ordered InP0.5As0.5 (space group Pca21, #29) | r2SCAN-L (remark: doubtful: the gap is so narrow that the bands may be crossed or inverted) | calculated smallest direct gap 0.071 eV
Au3Cu (space group Pm-3m), Co substituting for Au, 1 in 24 | DFT (r2SCAN) | density of states within about 0.4 eV of the Fermi level 0.292 states/eV per atom | spin polarisation near the Fermi level -3.53 % | net spin moment of the cell 2.059 μB | largest spin moment on one atom 2.068 μB
ordered BaY2Se2.5S0.5 (space group C2/m, #12) | DFT (r2SCAN) | formation energy -2.2 eV/atom
InSbSnS(11-20) surface (space group R3m, #160), 7.1 Å thin film | DFT (LDA) (remark: doubtful: it includes the strain energy of another functional's geometry) | surface energy 0.4 J/m2
FeCoPt2 (space group I4/mmm) | BEEF-vdW (remark: doubtful: it includes the strain energy of another functional's geometry) | formation energy -0.1 eV/atom
Al3PtRhRu(010) surface (space group Amm2, #38), 8.3 Å thin film | DFT (PBEsol) | surface energy 2.2 J/m2
Zr3Pd4Sb4 (space group I-42m), neutral Sb vacancy (site 1 of 2), 33-atom cell, from the pure elements | r2SCAN+D3(BJ) (remark: doubtful: it includes the strain energy of another functional's geometry) | formation energy 5.0 eV
HfInAgS3(110) surface (space group Cmcm, #63), 3.5 Å thin film | hybrid DFT (HSE06) | ionization energy 4.9 eV
GaCu2Ti3(110) surface (space group P4/mmm, #123), 7.9 Å thin film | HSE12s (remark: doubtful: it includes the strain energy of another functional's geometry) | surface energy 1.9 J/m2
ordered Nb0.75Ta0.25 (space group Fmmm, #69) | PET-OMAD-S (machine-learned potential) | volume 18 Å³/atom
Ir2RhTe6(100) surface (space group C2/m, #12), 10.0 Å thin film | DFT (PBEsol) | surface energy 0.7 J/m2
Al2CuNiRu(100) surface (space group I4mm, #107), 8.9 Å thin film | DFT (PBEsol) | work function 4.2 eV
HgK4P2 (space group R-3m, #166) | PBE0@PBE | calculated band gap 2.3 eV
La3SnO3 (space group C2/m), Ga substituting for Sn, 1 in 4 | DFT (r2SCAN) | lattice constant a 14.58 Å | lattice constant b 3.998 Å | lattice constant c 12.59 Å | mean distance from the doped site to its 21 nearest neighbours 3.858 Å | change in volume per atom -0.975 %
CuAgO2 (space group P63/mmc, #194) | HISS | density of states within about 0.4 eV of the Fermi level 0.001 states/eV per atom | largest spin moment on one atom 1.121 μB
Ta2Mo3 (space group I4/mmm), neutral Mo vacancy (8-fold site), 25-atom cell | r2SCAN+D3(BJ)+SOC | density of states within about 0.4 eV of the Fermi level 0.574 states/eV per atom
CdZn3O4 (space group R-3m), neutral Zn-on-Cd antisite, 32-atom cell | PBE0 | calculated widest gap near the Fermi level 2.678 eV | calculated gap between filled and empty levels 2.678 eV; vs lab value: CdZn3O4 (alloy, P63mc): band gap 2.46 eV (film, near-band-edge luminescence)
Zr8C4O3 (space group C2/m, #12), neutral carbon monovacancy (V_C) (site 1 of 3), 30-atom supercell, referenced to the pure elements | hybrid DFT (HSE06) (remark: doubtful: it includes the strain energy of another functional's geometry) | formation energy 3.4 eV
AlPdSrBa (space group R3m, #160), zinc substitutional on aluminum (Zn_Al), 1 out of 7 | PET-OMat-S (machine-learned potential) | substitution energy -0.1 eV
Ti2TaC3(11-20) surface (space group P-3m1, #164), 9.2 Å thin film | r2SCAN+SOC (remark: doubtful: it includes the strain energy of another functional's geometry) | surface energy 3.8 J/m2
ZnSnBi2 (space group I-42d), Pb substituting for Sn, 1 in 8 | DFT (PBEsol) | density of states within about 0.4 eV of the Fermi level 0.173 states/eV per atom
AgAuZr2(100) surface (space group I4/mmm, #139), 8.5 Å thin film | DFT (PBEsol) (remark: doubtful) | density of states within about 0.2 eV of the Fermi level 1.347 states/eV per atom
Ni5Mg, thin film exposing the (010) face, thickness ~11 Å, Pt replacing the outermost Ni atoms | DFT (PBEsol) | calculated band gap 0.0 eV
magnesium sulfide (space group F-43m, #216) | WC | longitudinal speed of sound in a polycrystal 6.280 km/s | transverse speed of sound in a polycrystal 2.936 km/s | elastic Debye temperature 348.4 K